DFT results

CoV11 (space group No. 71), +1.2% uniaxial strain along [001] by DFT (r2SCAN) => mean atomic volume 13 Å³/atom
AlGa4InAs6 (space group No. 25) by hybrid DFT (HSE06) => mean atomic volume 24 Å³/atom
USb (space group No. 194), started as wurtzite by rVV10 => mean atomic volume 39 Å³/atom; vs lab value: USb (Fm-3m): volume = 29.45 Å³/atom (diffraction)
Ba4O3 (space group No. 166), at 4 GPa by DFT (r2SCAN) => mean atomic volume 24 Å³/atom
Mg2Hg2STe3 (space group No. 47) by MACE-MPA-0 (machine-learned potential) => mean atomic volume 27 Å³/atom
Cu2Se (space group P-3m1) by DFT (r2SCAN) => mean atomic volume 16 Å³/atom; vs lab value: Cu2Se (F-43m): volume = 16.60 Å³/atom (diffraction)
CrNiF6 (space group R-3) by r2SCAN+rVV10 => mean atomic volume 11 Å³/atom
TaP (space group No. 109) by PET-OMAD-S+D3(BJ) (machine-learned potential) => mean atomic volume 15 Å³/atom
Hf2Ti2Hg2AlGa (space group Pmm2) by hybrid DFT (HSE06) => mean atomic volume 18 Å³/atom
Na2SeO4 (space group No. 63), -0.75% uniaxial strain along [010] by PET-OMat-S (machine-learned potential) => mean atomic volume 15 Å³/atom; vs lab value: unstrained Na2SeO4 (Fddd): volume = 13.94 Å³/atom (diffraction)
AgSc5S8 (space group No. 216), -0.5% biaxial strain in the (111) plane by DFT (r2SCAN) => mean atomic volume 22 Å³/atom
Nb6ZrC2N5 (space group No. 44) by SevenNet-0 (machine-learned potential) => mean atomic volume 11 Å³/atom
Bi3SbSeTe5 (space group No. 6), +1% biaxial strain in the (001) plane by rev-vdW-DF2 => mean atomic volume 34 Å³/atom
IrAsO2F6 (space group No. 65) by r2SCAN+D3(BJ) => mean atomic volume 13 Å³/atom
MnNi5Cu6 (space group Immm), at 6 GPa by DFT (r2SCAN) => mean atomic volume 11 Å³/atom
PbHf5 (space group No. 65) by HSEsol => mean atomic volume 22 Å³/atom
Be4HgS3Se2 (space group No. 44) by DFT (r2SCAN) => mean atomic volume 18 Å³/atom
NiVSi3 (space group No. 65) by DFT (PBEsol) => mean atomic volume 14 Å³/atom
Al3N2As (space group I-4m2), +1.5% biaxial strain in the (001) plane by DFT (PBEsol) => mean atomic volume 14 Å³/atom
beta-MoSi2, +1.6% biaxial strain in the (10-10) plane by hybrid DFT (HSE06) => mean atomic volume 13 Å³/atom; vs lab value: unstrained MoSi2 (I4/mmm): volume = 13.42 Å³/atom (diffraction)
InCuPd2 (space group No. 123) by hybrid DFT (HSE06) => mean atomic volume 15 Å³/atom
Sn3Ag4Ba2P (space group No. 115) by PET-OMAD-S (machine-learned potential) => mean atomic volume 25 Å³/atom
Gd2Mn2O7 (space group C2/m), -1.2% uniaxial strain along [100] by DFT (r2SCAN) => mean atomic volume 15 Å³/atom
CsSe3 (space group No. 2) by DFT (PBEsol) => mean atomic volume 34 Å³/atom
h-RuZrP (space group No. 189), +1% biaxial strain in the (11-20) plane by DFT (PBEsol) => mean atomic volume 15 Å³/atom
Lu3Pb7 (space group Cmmm) by PET-OMat-S (machine-learned potential) => mean atomic volume 28 Å³/atom
ordered Rb0.5Li1.5S (space group No. 12), +1.5% biaxial strain in the (100) plane by DFT (LDA) => mean atomic volume 20 Å³/atom
ZrHfCu4Se6 (space group No. 6), -1.6% uniaxial strain along [010] by PET-OMAD-S+D3(BJ) (machine-learned potential) => mean atomic volume 19 Å³/atom
InSr (space group No. 63) by HSE12s => mean atomic volume 36 Å³/atom
GeH3Cl (space group Cmc21), +1% biaxial strain in the (001) plane by HSE06+D3 => mean atomic volume 17 Å³/atom
Al4NP2As (space group No. 156) by DFT (PBEsol) => mean atomic volume 18 Å³/atom
Al7P5As2 (space group No. 119) by DFT (PBEsol) => mean atomic volume 21 Å³/atom